Calculated properties

zinc-blende CdSe (F-43m, No. 216), biaxially strained by +2.4% in the (110) plane
functional: DFT-HSE06
CBM effective mass: 0.11 m₀
lab value: CdSe (F-43m): electron mass = 0.119 m_e (film, doped, 10.5 nm, 4.2 K, cyclotron resonance)

trigonal NbWMoS6 (P3m1, No. 156), [11-20] axis strained uniaxially by -3%
functional: PBEsol+DMFT
remark: doubtful: differences from other cells or methods may come from unequal k-meshes, smearings or other settings
mass enhancement m*/m: 1.105

orthorhombic Co5Al6 (Immm, No. 71)
functional: DFT-r2SCAN
calculated E_gap: 0.00 eV

tetragonal CrPt4Ag3 (I4/mmm, No. 139)
functional: MACE-MPA-0 (machine-learned potential)
formation energy from the elements: -0.03 eV per atom

cubic HgF (F-43m, No. 216)
functional: RPA@r2SCAN
formation energy from the elements: -0.70 eV per atom
lab value: HgF (tetragonal, I4/mmm): formation enthalpy = -242.7 kJ/mol (298 K)

rhombohedral Hg7S2Te5 (R3m, No. 160)
functional: MACE-MPA-0 (machine-learned potential)
polycrystalline shear modulus in the Voigt-Reuss-Hill approximation: 13.68 GPa
isotropic Young's modulus in the Voigt–Reuss–Hill (VRH) scheme: 36.55 GPa
stiffness matrix element C11: 59.37 GPa
stiffness matrix element C12: 28.43 GPa
stiffness matrix element C13: 22.87 GPa
stiffness matrix element C33: 66.65 GPa

trigonal Mg5HgS4Se2 (P3m1, No. 156), biaxially strained by -4.5% in the (11-20) plane
functional: DFT-HSE06
calculated minimum direct band gap: 2.125 eV
median optical excitation energy: 7.567 eV
E(ε) − E(0): 21.02 meV per atom
⟨σ∥⟩ (tension positive): -2.741 GPa

triclinic AgSb2Cl12 (P-1, No. 2)
functional: rVV10
N(E) within ~0.4 eV of EF: 0.436 states/eV per atom
polycrystalline shear modulus in the Voigt-Reuss-Hill approximation: 8.24 GPa
isotropic Young's modulus in the Voigt–Reuss–Hill (VRH) scheme: 21.47 GPa
Voigt-Reuss-Hill Poisson ratio ν_VRH: 0.303

tetragonal Cs2PbF2Br4 (I4/mmm, No. 139)
functional: DFT-r2SCAN
CBM effective mass: 0.56 m₀

orthorhombic RuP4 (C2221, No. 20)
functional: r2SCAN+D3(BJ)
formation energy from the elements: -0.53 eV per atom

trigonal Ba3SrGe2O6 (P-3m1, No. 164), +2% equibiaxial strain in (10-10), other strain components zero
functional: rMS-RPBEl
harmonic mean of the directional hole effective masses: 1.028 m₀

orthorhombic Ta2Mn3Al (Cmmm, No. 65)
functional: DFT-PBEsol
longest Al bond length in the first coordination shell: 3.031 angstrom